MACE-MPA-0 (machine-learned potential) run on KLaO6Zr2 (I-42m, No. 121) finished: atomic volume = 14.3 Å3/atom
DFT (PBE) run on LuScO3 (R3m) finished: atomic volume = 13.4 Å3/atom
DFT (LDA) run on MoReS4 (P-6m2, No. 187), under an applied pressure of 6 GPa finished: atomic volume = 15.3 Å3/atom
DFT (PBE) run on C15 LaMg2 finished: atomic volume = 28.2 Å3/atom [experiment: volume = 28.27 Å³/atom (diffraction)]
PET-MAD-S 1.6 (machine-learned potential) run on GaIn2N2Sb (P3m1, No. 156) finished: atomic volume = 19.0 Å3/atom
DFT (PBEsol) run on CO4Si (P2_1, No. 4), +1.6% equibiaxial strain in (010) finished: atomic volume = 11.0 Å3/atom
DFT (PBEsol) run on In2GaAlO6 (Cm) finished: atomic volume = 11.2 Å3/atom
GFN1-xTB (tight binding) run on ScGa3O6 (Cm) finished: atomic volume = 10.8 Å3/atom
DFT (PBEsol) run on Ba2Hf3O9Sr (Cmmm, No. 65) finished: atomic volume = 14.1 Å3/atom
WC run on Li4SrSe2I2 (P4/mmm) finished: atomic volume = 27.7 Å3/atom
PBE+D3(BJ) run on Al2B3N4P (R3m, No. 160) finished: atomic volume = 8.8 Å3/atom
PW91 run on ordered Hg0.5Zn0.5Se (P3m1, No. 156), uniaxial strain ε = +2.4% along [1-100] finished: atomic volume = 27.6 Å3/atom
PW91 run on ZrNbN2 (P4/mmm), +1.2% biaxial strain in the (001) plane finished: atomic volume = 11.7 Å3/atom
DFT (PBEsol) run on CZr (P6_3/mmc, No. 194), initially P63/mmc finished: atomic volume = 12.7 Å3/atom [experiment: CZr (Fm-3m): volume = 12.98 Å³/atom (298 K, diffraction)]
vdW-DF-C09 run on AsLi6NbO8 (P2, No. 3), uniaxial strain ε = +1% along [010] finished: atomic volume = 9.1 Å3/atom
PET-OMat-S+D3(BJ) (machine-learned potential) run on AlB5N6 (P-62m, No. 189), under an applied pressure of 0.5 GPa finished: atomic volume = 9.3 Å3/atom
WC run on ordered Mg0.5Zn0.5O (P3m1, No. 156), +3% equibiaxial strain in (0001) (remark: doubtful: it relaxed to a cell whose proportions differ from the given one's by over 8%) finished: atomic volume = 10.9 Å3/atom
DFT (PBE) run on N2OZr2 (P2_1/m, No. 11), initially P-1 finished: atomic volume = 12.9 Å3/atom
DFT (PBE) run on AlO3Y (P3m1, No. 156), +1% equibiaxial strain in (0001) finished: atomic volume = 12.7 Å3/atom [experiment: unstrained AlO3Y (P63/mmc): volume = 12.34 Å³/atom (diffraction)]
MACE-MPA-0 (machine-learned potential) run on O6SiSn2Zr (Amm2, No. 38) finished: atomic volume = 14.3 Å3/atom
PW91 run on Cu3TaAs2I2 (Cmm2), +1.5% biaxial strain in the (010) plane finished: atomic volume = 26.1 Å3/atom
SevenNet-0 (machine-learned potential) run on FeCoNi2Si8 (Cm) finished: atomic volume = 13.1 Å3/atom
SevenNet-l3i5 (machine-learned potential) run on AlGa2P3 (I-4m2), +2% biaxial strain in the (001) plane finished: atomic volume = 21.2 Å3/atom
DFT (PBEsol) run on Ta (Im-3m) finished: atomic volume = 17.7 Å3/atom [experiment: volume = 18.01 Å³/atom (diffraction)]